Formula	Space group	System	measured	Functional	Calculated band gap [eV]
Ba$_{3}$W$_{2}$O$_{9}$	R$\bar{3}$m	-	-	r2SCAN	3.2
PbNi$_{2}$Sn$_{2}$O$_{7}$	I4/mmm	in the unit cell of BaNi$_{2}$Sn$_{2}$O$_{7}$	-	HSE06	2.8
NbTaSi	I4/mmm	-	-	r²SCAN+SOC	0.0
AgZnInS$_{3}$	Cm	-	-	mTASK	1.8
epsilon-InSe	P-6m2	-	band gap 1.31 eV (4 K, near-band-edge photoluminescence peak)	HSE06+D3	1.2
MgCu$_{2}$GeTe$_{4}$	I$\bar{4}$2m	-	-	HSE06	1.0
SrSiO3	R-3	-	-	HLE17	6.3
MgCd$_{2}$Te$_{3}$	Cmc2$_{1}$	-2.25% [001] uniaxial strain	-	TM	1.6
Ag$_{2}$CdZrO$_{4}$	I$\bar{4}$	-	-	DD-r²SCANH	2.4
Mo$_{2}$Al$_{2}$C	P6$_{3}$/mmc	-	-	r2SCAN	0.0
BeTe	F-43m	-	band gap 2.8 eV (indirect)	HSE06	2.7
Mg$_{2}$RuAl	P6$_{3}$/mmc	-	-	rSCAN	0.0